DFT results

TaAsO5 [P4/nmm, no. 129], -1.2% uniaxial strain along [110]
functional: r2SCAN+rVV10
volume: 12.6 Å³/atom

In5GaP6 (indium gallium phosphide) [P-4m2, no. 115]
functional: PET-MAD-S 1.6 (machine-learned potential)
energy of formation: -0.38 eV/atom

1T-SnSe2 [P-3m1], +3% uniaxial strain along [11-20]
functional: TASK
calculated band gap: 1.05 eV
experimental value: unstrained SnSe2 (P-3m1): band gap 1.05 eV (approximate value)

MoTe2 (molybdenum telluride) [P-6m2, no. 187]
functional: rVV10
energy of formation: -0.17 eV/atom
experimental value: MoTe2 (P21/m): formation enthalpy -84 kJ/mol (powder, 298.15 K, quoted from O'Hare and Hope)

Cs2RbMg3H9 [R-3m], -1% uniaxial strain along [11-20]
functional: DFT (PBEsol)
volume: 15.5 Å³/atom

ordered BeS0.5Se0.5 [I-42d, no. 122], at 16 GPa
functional: hybrid DFT (HSE06)
calculated smallest direct gap: 3.369 eV

CdAl4As4Se [R3m, no. 160]
functional: DFT-LDA
calculated smallest direct gap: 1.458 eV

InHCl [I4/mmm, no. 139]
functional: r2SCAN-L
calculated smallest direct gap: 3.034 eV

Mg2Cd2Zn2TeSe5 [Pm, no. 6]
functional: DFT-LDA
remark: doubtful: it includes the strain energy of another functional's geometry
energy of formation: -0.69 eV/atom

intermetallic Sc3Mn2Pd [P4/mmm, no. 123]
functional: DFT (PBEsol)
volume: 16.3 Å³/atom

In4Al2AsSb5 [P3m1, no. 156], +2% biaxial strain in the (0001) plane, other dimensions held
functional: PET-OMat-S (machine-learned potential)
energy relative to the unstrained cell: 8.140 meV/atom
mean in-plane stress, positive in tension: 1.854 GPa

ordered HgS0.4Se0.6 [R3m, no. 160]
functional: Stillinger-Weber (force field)
shear modulus (Hill average): 20.73 GPa
Young's modulus (Hill average): 55.56 GPa
elastic constant C11: 88.42 GPa
elastic constant C12: 44.46 GPa
elastic constant C13: 40.93 GPa
elastic constant C33: 91.05 GPa

ordered Ba0.5Sr0.5In0.5Ga0.5Al [Imm2, no. 44]
functional: r2SCAN+D3(BJ)+SOC
remark: doubtful: it includes the strain energy of another functional's geometry
energy of mixing from BaSrGa2Al2 and BaSrIn2Al2 in the P4mm structure: 6.656 meV/atom

CuAu-ordered GaAlAs2 [P-4m2], -1.5% biaxial strain in the (100) plane
functional: PET-OMat-S (machine-learned potential)
volume: 23.2 Å³/atom

CsKPdI2Cl2 [P2/m, no. 10]
functional: hybrid DFT (HSE06)
calculated band gap: 2.15 eV

Fr2KAsH2F4 [I4/mmm, no. 139]
functional: PET-MAD-S 1.6 (machine-learned potential)
shear modulus (Hill average): 20.22 GPa
Young's modulus (Hill average): 48.92 GPa
elastic constant C11: 58.10 GPa
elastic constant C12: 34.43 GPa
elastic constant C13: 2.39 GPa
elastic constant C33: 61.94 GPa

CdSbP [C2, no. 5], +1% uniaxial strain along [100]
functional: DFT-LDA
remark: without LO-TO splitting
top optical phonon: 422 cm-1

Mg2LaBiO6 [R-3]
functional: mTASK
mean electron mass: 0.78 m_e

CaGeSeO6 [P312, no. 149]
functional: r2SCAN+rVV10
volume: 11.5 Å³/atom

Ag3C3N3Te2S [Cm]
functional: DFT (PBEsol)
remark: doubtful: it relaxed to a cell whose proportions differ from the given one's by over 8%
volume: 25.8 Å³/atom

W4Cu [I4/mmm]
functional: hybrid DFT (HSE06)
density of states within about 0.2 eV of the Fermi level: 0.612 states/eV per atom

LaRuGe [P4/nmm]
functional: vdW-DF3-opt1
volume: 21.5 Å³/atom

Kr [P6_3/mmc, no. 194], at 3 GPa
functional: PET-MAD-S 1.6+D3(BJ) (machine-learned potential)
remark: without LO-TO splitting
top optical phonon: 112 cm-1

ordered PbSbO2I0.5Br0.5 [Pm, no. 6]
functional: mBEEF
hole mass (harmonic mean over directions): 1.252 m_e